HSE12 gives B2 Cu1 La2 N2 Rh1 in No. 115 a density of states within about 0.2 eV of the Fermi level of 0.297 states/eV per atom, a shear modulus (Hill average) of 66.02 GPa, a Young's modulus (Hill average) of 173.1 GPa, an elastic constant C11 of 214.0 GPa, an elastic constant C12 of 138.0 GPa and an elastic constant C13 of 111.1 GPa. r2SCAN predicts that Co4 Mo5 Nb1 in No. 123 (remark: doubtful) has a density of states within about 0.2 eV of the Fermi level of 0.661 states/eV per atom. MS-B86bl predicts that Ca5PdAg4 in P4/mmm (-0.5% uniaxial strain along [100]) has a density of states within about 0.2 eV of the Fermi level of 0.574 states/eV per atom. PBEsol gives Au5Zn4Ge in P4/mmm (at 16 GPa) a density of states within about 0.2 eV of the Fermi level of 0.217 states/eV per atom. HSE06 gives BaSrIn2P2 in P-3m1 (on the lattice of BaSrAg2P2) a density of states within about 0.2 eV of the Fermi level of 0.095 states/eV per atom. r2SCAN predicts that AlB2-type chromium diboride (+3% (0001) biaxial strain) has a density of states within about 0.2 eV of the Fermi level of 0.333 states/eV per atom, a mean Fermi velocity of 4.024 10⁵ m/s, a spin polarisation near the Fermi level of 50.96 % and a largest spin moment on one atom of 2.248 μB. In experiments on CrB2 (P6/mmm), the ordered moment is 0.5 μB (for Cr, in a cycloidal order, by neutron scattering, on a very thin sample). r2SCAN gives Hg1 Na6 Sn2 in No. 12 a density of states within about 0.2 eV of the Fermi level of 0.096 states/eV per atom. PBEsol gives Mn4GaC2As in P-6m2 (no spin) a density of states within about 0.2 eV of the Fermi level of 1.139 states/eV per atom and an energy relative to the ferromagnetic start of 116.0 meV per Mn atom.